CaI2 (space group R-3m) was studied in PET-OMat-S+D3(BJ) (machine-learned potential), where its mean atomic volume equals 39.6 Å^3/atom.
Within HSE06, Y substituting for Sr (12-fold site) in Sr6ZnIn (space group C2/m) (1 in 24) is found to have a density of states N(E) averaged over approximately E_F ± 0.4 eV of 0.770 states/eV per atom.
In the lab, GeAs2 (orthorhombic GeAs2 type, Pbam) shows a band gap of 1.06 eV. Within HSE06, GeAs2 (space group C2/m) is found to have a calculated E_gap of 0.00 eV.
A film, in (001) orientation, of TiCo (about 8 Å thick, with iridium in place of the outermost cobalt) was studied in r2SCAN, where its work function Φ equals 4.68 eV.
A neutral Pb-on-Sn antisite (site 3 of 3) in Pb4Sn3S5Se2 (space group Cm) (42-atom simulation cell) was studied in HSE06, where its calculated maximum gap around the Fermi energy equals 0.319 eV and its calculated E_LUMO − E_HOMO equals 0.319 eV.
Mg2RhAu (space group Fm-3m) was studied in WC, where its density of states N(E) averaged over approximately E_F ± 0.4 eV equals 0.391 states/eV per atom.
In experiments on TeSeO4 (P1), the volume is 15.14 Å³/atom (diffraction). Within PBEsol, TeSeO4 (space group Ima2) is found to have a mean atomic volume of 15.3 Å^3/atom.
Within r2SCAN, a film, in (010) orientation, of Ir2MnTe6 (approximately 8 Å thick, indexed in the unit cell of the ordered structure) is found to have a density of states N(E) averaged over approximately E_F ± 0.2 eV of 0.464 states/eV per atom, a degree of spin polarisation around E_F of 14.63 % and a maximum spin magnetic moment on a single atom of 3.710 Bohr magnetons.
MoCoGe4 (space group Pmc21) was studied in PBEsol, where its lowest Γ-point phonon frequency excluding acoustic modes (imaginary reported as negative) equals 37.36 cm⁻¹.
Within r2SCAN+rVV10, a neutral Mo monovacancy in TaMoS3Se (space group P-3m1) (36-atom simulation cell) is found to have an avg. 1NN radial relaxation around the defect (+ outward, − inward) of 0.062 Å and a max. displacement of host atoms of 0.332 Å.
As measured, YB6 (Pm-3m) has a work function of 2.22 eV (Richardson work function, thermionic emission). The (110) face of YB6 (space group Pm-3m) (14.4 Å slab) was studied in HSE06, where its work function Φ equals 5.26 eV.
Within r2SCAN, the (010) face of Y5HfP6 (space group C2/m) (11.7 Å slab) is found to have a ⟨d_NN⟩ of 2.708 Å, a slab thickness d between the centres of the outermost atoms of 9.857 Å and a shortest interatomic distance d_min of 2.638 Å.
Within PET-OMat-S (machine-learned potential), a neutral Ti monovacancy in HfTiMoCo (space group F-43m) (32-atom simulation cell, with respect to the elemental phases) is found to have an E_f of 4.17 eV.
Within PET-MAD-S 1.6 (machine-learned potential), Mg4AgGa5 (space group P4/mmm) is found to have a mean atomic volume of 18.1 Å^3/atom.
Within HSE06, Pb2CdSe3 (space group P-3m1) is found to have an a-axis length of 4.252 Å and a c-axis length of 10.39 Å.
Within PBEsol, BaPdP (space group P-6m2) is found to have a bulk modulus B_0 of 77 GPa.
Within SCAN+rVV10, a Bi-on-As substitution in enargite Cu3AsS4 (1 of 4 replaced) (remark: doubtful: it includes the strain energy of another functional's geometry) is found to have an energy of substitution of 0.71 eV.
Within HSE06, the (110) face of Sr4Mg5La (space group P4/mmm) (11.5 Å slab) is found to have a calculated E_gap of 0.00 eV.
The (110) face of NbMo4 (space group I4/m) (15.0 Å slab) was studied in HSE06, where its work function Φ equals 3.85 eV.
A neutral Pd monovacancy (site 3 of 4) in Pd5Bi2 (space group P-1) (bismuth-rich, 28 atoms/cell) was studied in PET-MAD-S 1.6 (machine-learned potential), where its E_f equals 0.05 eV.
A Mn-on-vanadium substitution in Ti3VN4 (space group Cmmm) (1 of 4 replaced) was studied in HSE06, where its degree of spin polarisation around E_F equals -50.17 %, its total magnetization of the cell equals 8.443 Bohr magnetons and its maximum spin magnetic moment on a single atom equals 4.140 Bohr magnetons.
An Y-on-Ti substitution in ilmenite-type ZnTiO3 (space group R-3) (1 of 8 replaced) was studied in r2SCAN, where its total magnetization of the cell equals 0.999 Bohr magnetons and its maximum spin magnetic moment on a single atom equals 0.075 Bohr magnetons.
Within HSE06, the (11-20) face of V4C3 (space group R-3m) (4.3 Å slab) is found to have a density of states N(E) averaged over approximately E_F ± 0.2 eV of 0.339 states/eV per atom.
TaNbS4 (space group I41md) was studied in PET-OMAD-S (machine-learned potential), where its heat of formation equals -0.97 eV per atom.